optB86b-vdW gives 1T-ferrous iodide a μ_spin(Fe) of 3.40 μB. As measured, FeI2 (P-3m1) has an ordered moment of 3.7 μB (for Fe).
DFT-PBEsol gives FeCr2O4 [Fd-3m] a μ_spin(Fe) of 3.02 μB and a μ_spin(Cr) of 2.27 μB.
LAK predicts that FeGeO6H6 [P1] has a μ_spin(Fe) of 3.52 μB.
HSEsol gives Fe2BP3O12 [P63/m] a μ_spin(Fe) of 4.02 μB.
DFT (r2SCAN) gives monoclinic Al13Fe4 a μ_spin(Fe) of 0.97 μB.
rev-vdW-DF2 gives cadmium iron oxide spinel ferrite a μ_spin(Fe) of 3.56 μB.
r²SCANh predicts that TmFeO3 [Pnma] (remark: 4f moments left out) has a μ_spin(Fe) of 3.92 μB.
revTPSS gives D03-ordered triiron aluminide a μ_spin(Fe) of 2.39 μB. As measured, it has an ordered moment of 1.5 μB (for Fe).
revPBE predicts that CuAl2-type iron hemiboride has a μ_spin(Fe) of 1.98 μB. In the lab, it shows an ordered moment of 1.9 μB (tetragonal CuAl2-type, for Fe).
rev-vdW-DF2 gives elpasolite cesium sodium iron chloride a μ_spin(Fe) of 3.83 μB. Measurements on it find an ordered moment of 3.4 μB (for Fe, 1.5 K, neutron powder diffraction).
DFT-PBEsol predicts that spinel iron thiochromite [Fd-3m] has a μ_spin(Fe) of 2.67 μB and a μ_spin(Cr) of 2.39 μB. In the lab, it shows an ordered moment of 4.2 μB (for Fe, at 4.2 K, by neutron diffraction, on a powder) and an ordered moment of 2.64 μB (cubic spinel, for Cr, 4 K, neutron powder diffraction).
LAK predicts that chalcopyrite FeAgSe2 [I-42d] has a μ_spin(Fe) of 3.63 μB.